DFT results

A (11-20)-oriented surface of Hg2ZnTe3 (P3m1, no. 156) (film 4.5 angstroms in thickness) was studied in HSE06, where its calculated band gap equals 2.26 eV.

Within HSE06, VOF (P41212, no. 92) is found to have a calculated band gap of 2.49 eV.

Y2Te3 (Fddd, no. 70) was studied in r2SCAN, where its calculated band gap equals 1.00 eV.

When MgTe (F-43m) is measured, the band gap is 3.67 eV (2 K). Within evGW0@r2SCAN, MgTe (R-3m, no. 166) is found to have a calculated band gap of 3.36 eV.